Computed values

In the lab, unstrained BiNbO4 (P-1) shows a volume of 13.55 Å³/atom (diffraction). BiNbO4 (Cmc21) (-2% uniaxial strain along [100]) was studied in PET-OMat-S (machine-learned potential), where its average volume per atom equals 14.7 Å³ per atom.
Ge5Se2Sn3Te6 (Cm, No. 8) was studied in PET-OMat-S (machine-learned potential), where its average volume per atom equals 29.2 Å³ per atom.
Measurements on Fe3H8O12P2 (P21/c) find a volume of 8.92 Å³/atom (4 K, diffraction). Within r2SCAN meta-GGA, Fe3H8O12P2 (P21/c, No. 14) is found to have an average volume per atom of 8.9 Å³ per atom.
In the lab, Al2FeZr6 (P-62m) shows a volume of 20.29 Å³/atom (diffraction). Al2FeZr6 (P-62m, No. 189) was studied in SOGGA, where its average volume per atom equals 19.4 Å³ per atom.
Within rVV10, CrSBr (C2/m) is found to have an average volume per atom of 22.0 Å³ per atom.
As measured, CF4 (C2/c) at ambient pressure has a volume of 13.32 Å³/atom (diffraction). α-tetrafluoromethane (C2/c, No. 15) (1 GPa) was studied in PET-OMAD-S+D3(BJ) (machine-learned potential), where its average volume per atom equals 12.3 Å³ per atom.
Within r2SCAN meta-GGA, CrMoRu6 (P-6m2, No. 187) is found to have an average volume per atom of 13.5 Å³ per atom.
Within LAK, Pb3Se4Sn (I4/mmm, No. 139) is found to have an average volume per atom of 30.9 Å³ per atom.
In experiments on Pt3Sn (Pm-3m), the volume is 16.00 Å³/atom (diffraction). Within TM, Pt3Sn (Fm-3m, No. 225) is found to have an average volume per atom of 16.3 Å³ per atom.
Within mBEEF, CoPt2Zn (P4mm, No. 99) is found to have an average volume per atom of 13.6 Å³ per atom.
Within MACE-MPA-0 (machine-learned potential), Ag3Br8Cu (R-3m, No. 166) is found to have an average volume per atom of 26.3 Å³ per atom.
GaGdHg (P63/mmc, No. 194) was studied in DFT (PBEsol), where its average volume per atom equals 21.9 Å³ per atom.
In experiments on HgTe (F-43m), the volume is 33.70 Å³/atom (diffraction). Within DFT (PBEsol), HgTe (P6422) is found to have an average volume per atom of 30.8 Å³ per atom.
FeCoPtNi (Pmmm) (-1% biaxial strain in the (001) plane) was studied in DFT (PBEsol), where its average volume per atom equals 11.8 Å³ per atom.
CsLuTe2 (P63/mmc, No. 194) was studied in DFT (PBEsol), where its average volume per atom equals 36.5 Å³ per atom.
Within r2SCAN meta-GGA, La2Pd2Tl (P4/mbm, No. 127) (3 GPa) is found to have an average volume per atom of 24.2 Å³ per atom.